Calculated properties

Mn3Pt [Pm-3m], spins parallel
functional: DFT-PBEsol
unit-cell parameter a: 3.590 Å
theoretical density: 12.91 g/cc
⟨dNN⟩: 2.539 Å

ordered Y2Co2In0.5Ga0.5 [C2], spins ferromagnetic
functional: HISS
remark: doubtful
mean atomic volume: 21.3 Å³ per atom

NiPt [P2/m], +3% uniaxial strain along [001]
functional: HISS
N(E) within ~0.4 eV of EF: 0.310 states/eV per atom
spin polarization P close to the Fermi level: -22.16 %
largest local magnetic moment (spin contribution): 1.344 Bohr magnetons
experiment: unstrained Ni0.5Pt0.5 (alloy, Fm-3m): ordered moment = 0.28 μB (for Ni, magnetic diffuse neutron scattering)

ordered Cd0.5Hg0.5Se0.75S0.25 [Pm]
functional: DFT-r2SCAN
remark: doubtful: the gap is so narrow that the bands may be inverted
electron effective mass m*: 0.03 m0

CaB2O3F2 [P31m]
functional: DFT-r2SCAN
remark: doubtful: two programs disagree under PBEsol
isotropic shear modulus μ (Hill approximation): 55.82 GPa
Hill-averaged Young's modulus: 139.1 GPa
Poisson's ratio (Voigt–Reuss–Hill average): 0.246

LaPdGa [P-6m2]
functional: SCAN+rVV10
computed band gap Eg: 0.00 eV

ScHTeSe [Cmc21]
functional: r2SCAN+rVV10
remark: doubtful: it includes the strain energy of another functional's geometry
E_form: -0.99 eV/atom

YPt2NiGa4 [R-3m]
functional: r2SCAN+rVV10
mean atomic volume: 16.2 Å³ per atom